{"formula": "antiperovskite Ba3SnO", "case": "+3% biaxial strain in the (001) plane", "xc": "SCAN+rVV10", "atomic volume [Å^3/atom]": 33.4, "experiment": "unstrained Ba3SnO (Pm-3m): volume 32.34 Å³/atom (diffraction)"}
{"formula": "tetragonal Pb4 S2 Sn1 Te3", "sg": "I4mm", "case": "+1.6% biaxial strain in the (001) plane", "xc": "DFT-HSE06", "atomic volume [Å^3/atom]": 32.3}
{"formula": "trigonal O8 Sc1 Se2 Tl1", "sg": "P-3m1", "xc": "BLYP", "atomic volume [Å^3/atom]": 18.7}
{"formula": "MoCo4Al5", "sg": "P4/mmm", "xc": "DFT-r2SCAN", "atomic volume [Å^3/atom]": 12.0}
{"formula": "CO2-III", "sg": "Cmce", "xc": "optB88-vdW", "atomic volume [Å^3/atom]": 13.7, "experiment": "CO2 (Pa-3): volume 14.82 Å³/atom (150 K, diffraction)"}
{"formula": "monoclinic C12H9NOS2", "sg": "P2_1/c", "xc": "r2SCAN+rVV10", "atomic volume [Å^3/atom]": 10.6, "experiment": "volume 11.04 Å³/atom (100 K, diffraction)"}
{"formula": "rhombohedral F6 Fe1 Ni1", "sg": "R-3", "xc": "DFT-r2SCAN", "atomic volume [Å^3/atom]": 11.6}
{"formula": "orthorhombic Co5 Fe5 Ni1 Pt1", "sg": "Imm2", "case": "+0.5% biaxial strain in the (001) plane", "xc": "DFT-PBEsol", "atomic volume [Å^3/atom]": 11.3}
{"formula": "monoclinic C28H16N2", "sg": "C2/c", "case": "at 1.5 GPa", "xc": "r2SCAN+D4", "atomic volume [Å^3/atom]": 9.1, "experiment": "C28H16N2 (C2/c) at ambient pressure: volume 10.38 Å³/atom (190 K, diffraction)"}
{"formula": "rhombohedral Mo7 Ti6", "sg": "R-3m", "xc": "MACE-MPA-0 (machine-learned potential)", "atomic volume [Å^3/atom]": 16.8}
{"formula": "Pb4Sn2Se5Te", "sg": "P3m1", "case": "at 2 GPa", "xc": "MACE-MPA-0 (machine-learned potential)", "atomic volume [Å^3/atom]": 28.9}
{"formula": "orthorhombic Bi3 In1 Se2 Te4", "sg": "Imm2", "xc": "GFN1-xTB (tight binding)", "remark": "doubtful: it relaxed to a cell whose proportions differ from the given one's by over 8%", "atomic volume [Å^3/atom]": 27.9}
{"formula": "monoclinic As3 Ga1 In4 Sb2", "sg": "Cm", "case": "+0.5% biaxial strain in the (100) plane", "xc": "DFT-PBEsol", "atomic volume [Å^3/atom]": 29.5}
{"formula": "tetragonal Ge1 In1 Na1 S4", "sg": "I-4", "xc": "WC", "atomic volume [Å^3/atom]": 26.3}
{"formula": "PtIrGeSi", "sg": "Pm", "case": "-1.5% biaxial strain in the (010) plane", "xc": "PET-OMAD-S (machine-learned potential)", "atomic volume [Å^3/atom]": 14.9}
{"formula": "triclinic Ba2 Cd2 Cu2 Te5", "sg": "P1", "case": "at 1.5 GPa", "xc": "PET-OMAD-S (machine-learned potential)", "atomic volume [Å^3/atom]": 29.1}
{"formula": "orthorhombic Cu1 Fe3 Ni7 Pt1", "sg": "Pmmm", "xc": "DFT-HSE06", "atomic volume [Å^3/atom]": 11.8}
{"formula": "orthorhombic As2 Ga2 In5 P5", "sg": "Imm2", "xc": "DFT-PBEsol", "atomic volume [Å^3/atom]": 24.6}
{"formula": "tetragonal ZnV2O4", "xc": "PET-OMat-S (machine-learned potential)", "atomic volume [Å^3/atom]": 11.2, "experiment": "ZnV2O4 (Fd-3m): volume 10.62 Å³/atom (diffraction)"}
{"formula": "hexagonal tantalum nitride", "sg": "P6_3mc", "xc": "TPSS", "atomic volume [Å^3/atom]": 13.1, "experiment": "TaN (P6/mmm): volume 11.28 Å³/atom (diffraction)"}
{"formula": "Pt2NiSi", "sg": "Fmmm", "xc": "DFT-PBEsol", "atomic volume [Å^3/atom]": 13.1}
{"formula": "orthorhombic Mo6 Nb1 Ta5", "sg": "Immm", "xc": "PET-OMat-S (machine-learned potential)", "atomic volume [Å^3/atom]": 16.9}
{"formula": "simple cubic barium bismuthate", "case": "at 4 GPa", "xc": "PET-MAD-S 1.6 (machine-learned potential)", "atomic volume [Å^3/atom]": 16.0, "experiment": "BaBiO3 (C2/m) at ambient pressure: volume 16.35 Å³/atom (diffraction)"}
{"formula": "tetragonal Pd5 Ti3", "sg": "P4/mmm", "case": "at 10 GPa", "xc": "DFT-PBEsol", "atomic volume [Å^3/atom]": 14.3}
{"formula": "Rb2GeBr4", "sg": "I4/mmm", "xc": "PET-MAD-S 1.6 (machine-learned potential)", "atomic volume [Å^3/atom]": 36.7}
{"formula": "Ti2S3Se", "sg": "C2/m", "xc": "rev-vdW-DF2", "atomic volume [Å^3/atom]": 19.5}
{"formula": "hexagonal Ca1 Ge2 Rh3", "sg": "P6/mmm", "xc": "OFR2", "atomic volume [Å^3/atom]": 16.9}
{"formula": "tetragonal Ni5 Ru4", "sg": "I4/mmm", "xc": "DFT-HSE06", "atomic volume [Å^3/atom]": 11.8}
{"formula": "rhombohedral C3 Ga2 Hf5", "sg": "R-3m", "case": "+0.8% biaxial strain in the (10-10) plane", "xc": "DFT-PBEsol", "atomic volume [Å^3/atom]": 15.4}
{"formula": "rhombohedral C1 Sb1 Zr6", "sg": "R-3", "xc": "AM05", "atomic volume [Å^3/atom]": 20.2}
{"formula": "Y3C2", "sg": "R-3m", "case": "+1.6% biaxial strain in the (11-20) plane", "xc": "SevenNet-0 (machine-learned potential)", "atomic volume [Å^3/atom]": 21.4}
{"formula": "orthorhombic In1 O3 Ru1", "sg": "Pnma", "xc": "DFT-r2SCAN", "atomic volume [Å^3/atom]": 11.2}